DFT results

| compound | symmetry | system | functional | remark | volume [Å³ per atom] | experimental value |
|---|---|---|---|---|---|---|
| CsMg₃ZnSbAs₂ | Pmm2 | - | DFT (PBEsol) | - | 27 | - |
| indium copper aluminum oxide (InCuAl₂O₄) | P6̄m2 | - | DFT (PBEsol) | - | 11 | - |
| MgSiO₃ post-perovskite | Cmcm | - | rigid-ion Morse (force field) | - | 9 | MgSiO3 (Pbca): volume = 10.41 Å³/atom (diffraction) |
| Sr2AlTaO6 | P4/mmm | P4/mmm order with 33% unlike pairs | hybrid DFT (HSE06) | - | 12 | - |
| platinum zirconium tin selenide (PtZrSnSe₆) | P3̄1m | - | rev-vdW-DF2 | - | 24 | - |
| In₆PAs₅ | C222 | ε_biax = +3% in the (100) plane | GFN1-xTB (tight binding) | - | 28 | - |
| titanium iridium platinum silicide (Ti₃IrPt₂Si₃) | P3m1 | - | DFT (r2SCAN) | - | 17 | - |
| C₄N₅S₃ | P1̄ | ε_biax = +2% in the (100) plane | rVV10 | - | 14 | unstrained C4N5S3 (P-1): volume = 13.91 Å³/atom (293 K, diffraction) |
| L12 USn₃ | - | - | DFT (r2SCAN) | not the ground state; doubtful | 26 | volume = 24.38 Å³/atom (diffraction) |
| Au-Pb compound Au₂Pb | Fd3̄m | - | AM05 | - | 21 | volume = 20.75 Å³/atom (diffraction) |
| strontium palladium silicide (SrPdSi₂) | Cmcm | - | hybrid DFT (HSE06) | - | 20 | - |
| C₁₂H₄P₂Se₂ | P1̄ | at a pressure of 4 GPa | rVV10 | - | 12 | - |
| Co-Ga compound Co₄Ga | I4/m | ε_biax = -1.2% in the (001) plane | DFT (r2SCAN) | doubtful | 11 | - |
| C₂H₄N₂S₂ | P2₁/c | - | r²SCAN+D3(BJ) | - | 12 | - |
| C₄H₅N₃O₂ | P1 | uniaxial strain ε = +2% along [010] | HSE06+D3 | - | 10 | unstrained C4H5N3O2 (P1): volume = 9.69 Å³/atom (105 K, diffraction) |
| C₂N₂S₄ | P2₁/c | - | rVV10 | - | 21 | - |
| KRb₃Na₂Ir₂Br₁₂ | Cm | - | MACE-MPA-0 (machine-learned potential) | - | 37 | - |
| CdHgSTe | P3m1 | +1% biaxial strain in the (11-20) plane | PET-MAD-S 1.6 (machine-learned potential) | - | 31 | - |
| C₆H₈S₄ | P1 | at a pressure of 4 GPa | rVV10 | - | 11 | - |
| Co-Pt-Al compound Co₂PtAl₄ | R3̄m | - | EAM (force field) | - | 14 | - |
| hafnium tin sulfide (Hf₂Sn₃S₁₀) | C2/m | - | rev-vdW-DF2 | - | 23 | - |
| Al6AsP5 | Cm | -1% uniaxial strain along [001] | GFN1-xTB (tight binding) | - | 21 | - |
| Ti-Fe-Al compound TiFe₃Al₂ | P4/mmm | - | MS2 | - | 12 | - |
| silver aluminum selenide (AgAlSe₂) | P4₂/m | - | hybrid DFT (HSE06) | - | 33 | AgAlSe2 (I-42d): volume = 23.83 Å³/atom (diffraction) |
| platinum palladium silicide (PtPdSi) | P4/nmm | - | PET-OMAD-S (machine-learned potential) | - | 15 | - |
| Ta-Cd compound Ta₂Cd | Fmmm | - | DFT (r2SCAN) | - | 19 | - |
| Mg₄SSe₂Te | C222 | - | DFT (PBEsol) | - | 27 | - |
| CaLaAuZn | F-43m | - | optB86b-vdW | - | 25 | - |
| potassium manganese bromide (KMnBr₆) | R3̄ | - | DFT (r2SCAN) | - | 32 | - |
| InGa5P2Sb4 | P3m1 | at 4 GPa | SG4 | - | 25 | - |
| hafnium titanium telluride (HfTi₂Te₆) | P3̄1m | P3̄1m-type order, 67% pairs of dissimilar atoms | rev-vdW-DF2 | - | 28 | - |
| Zr-Mn-Zn compound Zr₂MnZn | P4/mmm | at a pressure of 5 GPa | DFT (r2SCAN) | - | 17 | - |